According to r2SCAN+rVV10, orthorhombic CsNd8Co8Si8 (space group #65) has a shear modulus of 16 GPa and a Young's modulus of 40 GPa. According to DFT-r2SCAN, the rhombohedral La2Ni2Se(01-15) surface (space group #166) (remark: on (01−15), next to La and Ni) has a barrier to splitting gaseous N2 in r2SCAN of 0.05 eV, a barrier to splitting adsorbed N2 in r2SCAN of 0.42 eV and an energy of N2's fragments side by side in r2SCAN of -2.42 eV. At the DFT-PBEsol level, the (100) surface of NaLaTa2O7 (space group Imma) shows an ionization energy of 6.0 eV. According to DFT-r2SCAN, tetragonal TaIr5Ga2 (space group #139) has a formation energy of -0.5 eV per atom. At the r2SCAN+rVV10 level, orthorhombic Li2PbTeO6 (space group #34) shows a formation energy of -1.5 eV per atom. According to r2SCAN+D4, tetragonal ordered Ta2Se0.5S0.5 (space group #129) has a shear modulus of 49 GPa and a Young's modulus of 124 GPa. At the DFT-r2SCAN level, orthorhombic Ca3Ga4O9 (space group #35) shows an electron effective mass of 0.39 electron masses. At the DFT-r2SCAN level, orthorhombic Li2Ni2Ga3 (space group #65) shows a formation energy of -0.3 eV per atom. At the G0W0 with spin-orbit coupling level, monoclinic RbAuSe3 (space group #15) shows a calculated band gap of 2.1 eV. At the DFT-r2SCAN level, L10 FeNi (space group P4/mmm) shows a magnetic moment of 1.8 μB per atom. In the lab, FeNi (alloy, Fm-3m) shows a saturation moment per atom of 1.64 μB (magnetic induction). At the r2SCAN+rVV10 level, orthorhombic MgAl4As4Te (space group #29) shows a density of 3.80 g/cm³, an energy above competing phases of 39 meV/atom and a cohesive energy of 3.81 eV/atom. At the DFT-r2SCAN level, HfNiPd2 (space group P63/mmc) shows a shear modulus of 86 GPa and a Young's modulus of 224 GPa.